Calculated properties

Ca₃OSi (Imma, No. 74) was studied in DFT-LDA, where its volume equals 19.6 Å³/atom. In the lab, Ca3OSi (Pnma) shows a volume of 20.98 Å³/atom (diffraction).
Within PET-OMAD-S (machine-learned potential), calcium thallium indium chloride (CaTlInCl₄) (Cm, No. 8) is found to have a volume of 29.1 Å³/atom.
Hf2RuCu (P4/mmm) was studied in r2SCAN meta-GGA, where its volume equals 16.8 Å³/atom.
Within DFT-LDA, MnZn3Se4 (P-43m) is found to have a volume of 21.5 Å³/atom.